Simulation summary

When ReSSe in R3m, no. 160 is calculated with r2SCAN meta-GGA (remark: doubtful: it includes the strain energy of another functional's geometry), the E_f is -0.2 eV atom⁻¹.
We ran DFT-LDA on zinc-blende scandium nitride in F-43m, no. 216 and found that its calculated band-gap energy is 2.3 eV. In experiments on ScN (Fm-3m), the band gap is 0.9 eV.
We ran HSE06@PBE on a 2D sheet of tungsten dioxide and found that its calculated minimum direct energy gap is 2.708 eV.
We ran PBE+D3(BJ) on magnesium sulfide in P63mc, no. 186 (biaxially strained by +2% in the (0001) plane) and found that its calculated minimum direct energy gap is 3.291 eV.
When K2N2TeZn3 in P6/mmm, no. 191 (P = 1.5 GPa) is calculated with PET-MAD-S 1.6 (machine-learned potential), the average volume per atom is 24 Å³ per atom.
When β-magnesium chloride in P-3m1, no. 164 is calculated with CHGNet 0.3.0+D3(BJ) (machine-learned potential), the average volume per atom is 22 Å³ per atom. As measured, it has a volume of 22.68 Å³/atom (diffraction).
We ran DFT (PBE) on Mn2O6SnZr in R3, no. 146 (remark: doubtful: it includes the strain energy of another functional's geometry) and found that its E_f is -2.0 eV atom⁻¹.
We ran DFT (PBE) on O4RuTi in P-421m, no. 113 and found that its incompressibility is 233 GPa.
When F7HSr3Zn in Amm2, no. 38 is calculated with DFT (PBE), the calculated band-gap energy is 2.9 eV.
When NbO9Sr3Zr2 in P-3m1, no. 164 (uniaxial ε_[11-20] = +2.25%, ε⊥ = 0) is calculated with DFT (PBE) (remark: doubtful), the D(E) averaged from about 0.4 eV below to about 0.4 eV above EF is 0.203 states/eV per atom.
When Ni2SiZn3 in Fd-3m, no. 227 (P = 3 GPa) is calculated with DFT (PBE), the average volume per atom is 13 Å³ per atom.
When CaMoO8SrW in I-4, no. 82 is calculated with r2SCAN meta-GGA (remark: doubtful), the effective mass of electrons is 3.25 m_0.
When SSeSn in P2/m, no. 10 (+3% axial strain in the [001] direction) is calculated with PBE+D3(BJ), the average volume per atom is 24 Å³ per atom.
When C2TaZr in P4/mmm, no. 123 is calculated with DFT (PBE), the D(E) averaged from about 0.2 eV below to about 0.2 eV above EF is 0.287 states/eV per atom and the average Fermi velocity is 7.480 10⁵ m/s.
When GeN8Si5 in Pm, no. 6 (biaxially strained by +1.5% in the (001) plane) is calculated with MACE-MPA-0+D3(BJ) (machine-learned potential), the strain energy is 6.454 meV per atom and the average in-plane normal stress (+ tensile, − compressive) is 6.294 GPa.
We ran DFT (PBE) on Ba2Sc4HfZrO12 in Pm (at 8 GPa) and found that its calculated minimum direct energy gap is 3.753 eV.
When a sheet of In2PBr is calculated with DFT (PBEsol), the lattice parameter along the a axis is 3.806 Å, the b is 5.471 Å, the mean nearest-neighbour distance is 2.649 Å and the z_max − z_min of the atomic positions is 9.393 Å.
We ran DFT (PBE) on MnNi2Zn in Pmmm, no. 47 and found that its lattice parameter along the a axis is 2.782 Å, its b is 3.191 Å, its cell length c is 5.477 Å, its ρ_calc is 8.117 g/cm3, its mean nearest-neighbour distance is 2.519 Å and its d_min(Mn–first shell) is 2.517 Å.
When HfO6SiSr2 in Fm-3m, no. 225 is calculated with DFT-LDA, the effective mass of electrons is 0.68 m_0.
When Co9Pd in Amm2, no. 38 is calculated with PET-OMat-S (machine-learned potential), the E_f is 0.0 eV atom⁻¹.
When MgN4Si2Zn in P21, no. 4 (uniaxial ε_[001] = -4.5%, ε⊥ = 0) is calculated with HSE06@PBE, the calculated band-gap energy is 5.4 eV.
When TaW in Pm-3m is calculated with r2SCAN meta-GGA, the D(E) averaged from about 0.2 eV below to about 0.2 eV above EF is 0.713 states/eV per atom, the average Fermi velocity is 6.906 10⁵ m/s, the VRH shear modulus G is 65.70 GPa, the VRH Young's modulus is 181.6 GPa, the elastic constant C11 is 368.0 GPa and the elastic constant C12 is 201.8 GPa.
When Mo2Se3Te in P3m1, no. 156 (biaxially strained by -1% in the (0001) plane) is calculated with PBE+D3(BJ) (remark: without LO-TO splitting), the highest optical phonon frequency at Γ is 346 cm^-1.
When B6Ni20V3 in Fm-3m, no. 225 is calculated with DFT (PBE), the average volume per atom is 10 Å³ per atom.